First-principles data

Task: estimate the r²SCAN+rVV10 result for GaP.
Answer: atomic volume 20.1 Å^3/atom
In the lab, it shows a volume of 20.24 Å³/atom (diffraction).

Q: What does r2SCAN give for rhombohedral CoLaO₃?
A: The atomic volume is 11.0 Å^3/atom.
Experiment gives CoLaO3 (Pm-3m) a volume of 11.15 Å³/atom (diffraction).

Task: estimate the r2SCAN result for rock-salt ZrN.
Answer: atomic volume 12.1 Å^3/atom
When it is measured, the volume is 11.99 Å³/atom (diffraction).

Q: What does r2SCAN give for orthorhombic Ni₂TbB₆ (No. 71)?
A: The atomic volume is 9.0 Å^3/atom.

Q: What does r2SCAN give for monoclinic CaSr₂TeO₆ (No. 14)?
A: The atomic volume is 13.9 Å^3/atom.
Measurements on it find a volume of 13.91 Å³/atom (diffraction).

Q: What does vdW-DF3-opt2 give for CsAs4O6I (P6/mmm)?
A: The atomic volume is 19.9 Å^3/atom.

Task: estimate the r2SCAN result for tetragonal Al₂Ir₂Ba (No. 129).
Answer: atomic volume 20.6 Å^3/atom

Q: What does PBE give for orthorhombic IrCs (No. 63)?
A: The atomic volume is 37.0 Å^3/atom.

Q: What does r2SCAN give for orthorhombic Cd₂Rh₃Ge (No. 65)?
A: The atomic volume is 15.4 Å^3/atom.

Q: What does r²SCAN+rVV10 give for cubic PdRuCa₂ (No. 225)?
A: The atomic volume is 19.9 Å^3/atom.

Q: What does r2SCAN give for monoclinic Be₂Gd₂O₅ (No. 15)?
A: The atomic volume is 10.5 Å^3/atom.

Task: estimate the r²SCAN+rVV10 result for L10 GaTi.
Answer: atomic volume 15.3 Å^3/atom

Task: estimate the r2SCAN result for 2H delafossite AlCuO₂.
Answer: atomic volume 9.9 Å^3/atom
In the lab, it shows a volume of 9.99 Å³/atom (diffraction).

Task: estimate the PBEsol result for CaBiO2Br (Cmmm).
Answer: atomic volume 19.4 Å^3/atom

Task: estimate the r2SCAN result for trigonal BeCuLaAs₂ (No. 156).
Answer: atomic volume 19.8 Å^3/atom

Q: What does r2SCAN give for orthorhombic NiScB₄ (No. 65)?
A: The atomic volume is 8.7 Å^3/atom.
In the lab, NiScB4 (Pbam) shows a volume of 8.84 Å³/atom (diffraction).

Task: estimate the r²SCAN+rVV10 result for monoclinic GdI₂ (No. 13).
Answer: atomic volume 36.7 Å^3/atom

Task: estimate the r2SCAN result for cubic Zn₂TlKF₆ (No. 225).
Answer: atomic volume 13.6 Å^3/atom

Q: What does HSE06+D3 give for SnO2 (P42/nmc)?
A: The atomic volume is 11.1 Å^3/atom.
Experimentally, SnO2 (P42/mnm) has a volume of 11.91 Å³/atom (diffraction).

Task: estimate the PBE result for cubic Ir₃Cr (No. 221).
Answer: atomic volume 13.9 Å^3/atom

Task: estimate the r2SCAN result for orthorhombic Rh₂NiSb₃Te₃ (No. 31).
Answer: atomic volume 22.9 Å^3/atom

Task: estimate the r²SCAN+rVV10 result for cubic IrOsCa₂ (No. 225) (treated as non-magnetic).
Answer: atomic volume 19.2 Å^3/atom

Q: What does r2SCAN give for cubic AlCs₃F₆ (No. 225)?
A: The atomic volume is 19.9 Å^3/atom.
When it is measured, the volume is 20.26 Å³/atom (diffraction).

Task: estimate the r²SCAN+rVV10 result for orthorhombic CoBaN (No. 63).
Answer: atomic volume 20.8 Å^3/atom

Q: What does r2SCAN give for hexagonal AuRh₆Ge₃As (No. 187)?
A: The atomic volume is 15.0 Å^3/atom.

Q: What does r2SCAN give for rhombohedral Cu₄SrAs₂ (No. 166)?
A: The atomic volume is 16.8 Å^3/atom.
Experiment gives it a volume of 17.08 Å³/atom (diffraction).

Task: estimate the r2SCAN result for tetragonal IrSmSi₃ (No. 107).
Answer: atomic volume 17.4 Å^3/atom

Task: estimate the r²SCAN+rVV10 result for trigonal SnSbTe (No. 156).
Answer: atomic volume 31.8 Å^3/atom

Task: estimate the r2SCAN result for ZrCuAl5 (P4/mmm).
Answer: atomic volume 16.6 Å^3/atom

Q: What does r²SCAN+rVV10 give for orthorhombic La₄C₂Br₅ (No. 71)?
A: The atomic volume is 27.2 Å^3/atom.

Q: What does r2SCAN give for orthorhombic PdScSi (No. 62)?
A: The atomic volume is 16.5 Å^3/atom.

Q: What does r2SCAN give for K2Pt3Tl5 (P6/mmm)?
A: The atomic volume is 36.2 Å^3/atom.